Simulation summary

cubic FeGa (Pm-3m) by the learned potential PET-OMATPES, at its own relaxed structure and not DFT's → volume in a learned potential, at its own relaxed structure 12.63 Å³ per atom, formation energy in a learned potential, at its own relaxed structures 0.093 eV per atom, energy above rivals in a learned potential, at its own relaxed structures 213 meV per atom; vs measured: FeGa (R-3m): volume 13.33 Å³/atom (diffraction)
orthorhombic Pd9Pb (Cmmm), compare: mixture by RPBE → volume in RPBE 16.58 Å³ per atom, formation energy in RPBE -0.094 eV per atom, largest moment on an atom in RPBE 0.14 μB
triclinic AuTaWTe5 (P1) by r²SCAN+rVV10 → density 8.39 g/cm³, energy above competing phases 92 meV/atom, cohesive energy 4.27 eV/atom, states at Fermi level 0.35 per eV per atom
antiperovskite Co3SnC by PBEsol → largest atomic moment 0.47 μB, magnetisation 0.31 T, size of the spin polarisation at Fermi level 19 %, lead of parallel spins over the best other order 11 meV per magnetic atom
tetragonal Mo2MnB2(210) surface (P4/mbm) by r²SCAN+rVV10 → work function 4.65 eV
trigonal Co3RhBi4 (P-3m1), double counting: fixed, bands: r2scan, kelvin: 600 by r²SCAN+DMFT at 600 K with a fixed double counting, paramagnetic → paramagnet's gap by DMFT 0.0 eV, paramagnet's largest lasting local moment along one axis by DMFT 0.74 μB, largest instantaneous local moment along one axis by DMFT 1.53 μB
MnScAlO4 (R3m) by r²SCAN+U → largest atomic moment 3.98 μB, magnetisation 0.00 T, lead of parallel spins over the best other order -112 meV per magnetic atom
Ca4SnO5 (P21/m) by r2SCAN → calculated band gap 0.00 eV
Sr3Sc2O5Se (P4/mmm) by r2SCAN → shear modulus 43 GPa, Young's modulus 111 GPa
monoclinic Al2MoTe4 (C2/m) by r²SCAN+rVV10 → density 4.72 g/cm³, energy above competing phases 63 meV/atom, cohesive energy 3.75 eV/atom, states at Fermi level 0.20 per eV per atom
monoclinic Sc3Si4Bi3 (P2/m) by r²SCAN+rVV10 → density 6.33 g/cm³, energy above competing phases 64 meV/atom, cohesive energy 4.43 eV/atom, states at Fermi level 0.33 per eV per atom
fresnoite (Ba2TiSi2O8) by HSE06 → volume 14.7 Å³ per atom; vs measured: volume 14.54 Å³/atom (diffraction)